First-principles data

formula & symmetry & case & method & remark & result & expt. \\
\hline
Cd$_{4}$SnSe$_{5}$ & I4/mmm & +1.5% [110] uniaxial strain, lateral dimensions fixed & r²SCAN & - & D(E) averaged from about 0.2 eV below to about 0.2 eV above E$_{F}$ 0.117 states/eV per atom; ΔE vs. the undeformed cell 1.349 meV/atom; σ$_{uniaxial}$ (tensile > 0) 1.516 GPa & - \\
Fe$_{2}$AuCo$_{2}$NiGa$_{2}$ & P$\bar{4}$m2 & - & AM05+SOC & - & net spin moment 1.0 μB/atom & - \\
CdC2N2S2 & C2/c & - & r²SCAN & - & formation enthalpy 0.0 eV atom⁻¹ & CdC2N2S2 (phase not stated): formation enthalpy = 12.43 kcal/mol (298 K) \\
V$_{3}$SbRh$_{12}$ & Im$\bar{3}$m & - & GGA-PBEsol & - & cell volume per atom 14 Å^3/atom & - \\
HfO$_{2}$ & Pbcn & - & HSE & - & lattice parameter a 4.874 angstrom; b lattice parameter 5.715 angstrom; unit-cell edge length c 5.206 angstrom; calculated density 9.642 g/cm3; mean NN distance 2.032 angstrom; minimum distance from Hf to its nearest neighbors 2.032 angstrom & HfO2 (tetragonal, P42/nmc): density = 10.01 g/cm³ (theoretical density) \\
PuNTe & P4/nmm & +3% isotropic strain within the (001) plane & MS0 & - & D(E) averaged from about 0.2 eV below to about 0.2 eV above E$_{F}$ 1.307 states/eV per atom; spin polarisation of the electronic states near the Fermi level 65.61 %; maximum local spin moment 4.020 μB & - \\
MnNbCo$_{4}$ & F$\bar{4}$3m & - & MACE-MPA-0 (machine-learned potential) & - & formation enthalpy -0.1 eV atom⁻¹ & - \\
Ca$_{2}$Pt$_{2}$Al & Immm & uniaxial strain ε = +1.5% along [001] & GGA-PBEsol & - & D(E) averaged from about 0.2 eV below to about 0.2 eV above E$_{F}$ 0.432 states/eV per atom; ΔE vs. the undeformed cell 1.122 meV/atom; σ$_{uniaxial}$ (tensile > 0) 1.258 GPa & - \\
HgTiPt$_{6}$ & P4/mmm & - & PET-OMat-S (machine-learned potential) & - & cell volume per atom 16 Å^3/atom & - \\
Zr2NbCo2 & Immm & - & PET-OMat-S (machine-learned potential) & - & G$_{H}$ 33.05 GPa; E$_{Hill}$ 92.41 GPa; Poisson's ratio (Voigt–Reuss–Hill average) 0.398; longitudinal wave velocity of the polycrystalline aggregate 5.062 km/s; transverse sound velocity v$_{t}$ of the polycrystalline aggregate 2.083 km/s; Debye temperature from elastic wave velocities 272.2 K & - \\
Mg$_{2}$AgF$_{5}$ & Cmcm & +2% biaxial strain parallel to (001), zero out-of-plane strain & SevenNet-l3i5 (machine-learned potential) & - & ΔE vs. the undeformed cell 4.852 meV/atom; average in-plane stress (σ$_{xx}$ + σ$_{yy}$)/2 (tensile > 0) 2.845 GPa & - \\
CrCo$_{3}$S$_{4}$ & P$\bar{4}$3m & +2% isotropic strain within the (001) plane & optB88-vdW & - & ΔE vs. the undeformed cell 5.757 meV/atom; average in-plane stress (σ$_{xx}$ + σ$_{yy}$)/2 (tensile > 0) 2.617 GPa & - \\
Zr$_{4}$Ru & R$\bar{3}$m & with the lattice vectors of Ti$_{4}$Ru & GGA-PBEsol & - & R(589 nm) 68.22 %; n(589 nm) 3.363; absorption index k at 589 nm 4.826; n(193 nm) 1.298; absorption index k at 193 nm 2.890 & - \\
Y$_{2}$Sc$_{2}$O & P4/mmm & - & rev-vdW-DF2 & - & D(E) averaged from about 0.2 eV below to about 0.2 eV above E$_{F}$ 1.094 states/eV per atom & - \\
CaSbO3 & R-3 & - & GGA-PBEsol & - & G$_{H}$ 57.79 GPa; E$_{Hill}$ 150.8 GPa; elastic stiffness constant C$_{11}$ 240.2 GPa; elastic stiffness constant C$_{12}$ 117.7 GPa; elastic stiffness constant C$_{13}$ 79.88 GPa & - \\
Sm$_{2}$Au$_{2}$In & Cmmm & - & SOGGA11 & doubtful: it includes the strain energy of another functional's geometry & formation enthalpy -0.7 eV atom⁻¹ & - \\
Sc$_{2}$FeCo$_{3}$ & R$\bar{3}$m & - & SevenNet-l3i5 (machine-learned potential) & - & cell volume per atom 14 Å^3/atom & - \\
CH6BF4N3 & R3m & - & DFT-LDA & - & calculated E$_{gap}$ 5.7 eV & optical gap = 6.42 eV (UV transmission cut-off edge) \\
Ti$_{7}$Ni$_{6}$ & R$\bar{3}$m & - & GGA-PBEsol & - & K$_{0}$ 169 GPa & - \\
MnCo$_{5}$ & Cmmm & - & WC & - & net spin moment 1.5 μB/atom & - \\
C6H5NO3 & P21/m & at 1 GPa & rVV10 & - & directionally averaged hole effective mass (harmonic mean) 2.241 m0 & - \\
Fe7Mn3 & P3m1 & - & GGA-PBEsol & - & cell volume per atom 10 Å^3/atom & - \\
Pt$_{2}$Pd$_{8}$MgInGe$_{2}$ & I4/mmm & +3.6% isotropic strain within the (001) plane & SevenNet-l3i5 (machine-learned potential) & - & cell volume per atom 17 Å^3/atom & - \\
Sc$_{2}$GeSe$_{4}$ & Fd$\bar{3}$m & - & SevenNet-0 (machine-learned potential) & - & longitudinal wave velocity of the polycrystalline aggregate 3.426 km/s; transverse sound velocity v$_{t}$ of the polycrystalline aggregate 1.227 km/s; Debye temperature from elastic wave velocities 139.1 K & - \\
In5Ga3As8 & Pm & - & revPBE0 & doubtful: it includes the strain energy of another functional's geometry & energy relative to the Pmm2 ordering with 38% unlike pairs 4.399 meV/atom & - \\
RhPd$_{3}$ & Cmmm & - & PBEsol+SOC & - & D(E) averaged from about 0.2 eV below to about 0.2 eV above E$_{F}$ 1.843 states/eV per atom & - \\
CsGaSe$_{2}$ & C2/c & - & SOGGA & - & formation enthalpy -0.9 eV atom⁻¹ & - \\
Pb$_{6}$S$_{2}$SeTe$_{3}$ & C2/m & +1.5% biaxial strain parallel to (001), zero out-of-plane strain & r²SCAN & - & median energy of optical transitions 2.609 eV; ΔE vs. the undeformed cell 4.487 meV/atom; average in-plane stress (σ$_{xx}$ + σ$_{yy}$)/2 (tensile > 0) 1.530 GPa & - \\
KLi$_{3}$Ta$_{4}$O$_{12}$ & Im$\bar{3}$ & - & vdW-DF-cx & - & formation enthalpy -3.0 eV atom⁻¹ & - \\
AgInSn & R3m & - & DFT-LDA & - & D(E) averaged from about 0.2 eV below to about 0.2 eV above E$_{F}$ 0.445 states/eV per atom; ⟨v$_{F}$⟩ 10.14 10⁵ m/s & - \\
Ta2V2CrRh & P2/m & - & HSE & doubtful: it includes the strain energy of another functional's geometry & total-energy difference E − E(ordered Amm2) 53.91 meV/atom & - \\
NiGaSi$_{2}$O$_{6}$ & R3 & ordered R3 structure with 23% unlike-atom pairs & GGA-PBEsol & doubtful: the cell isn't fully relaxed & calculated E$_{gap}$ 0.0 eV & - \\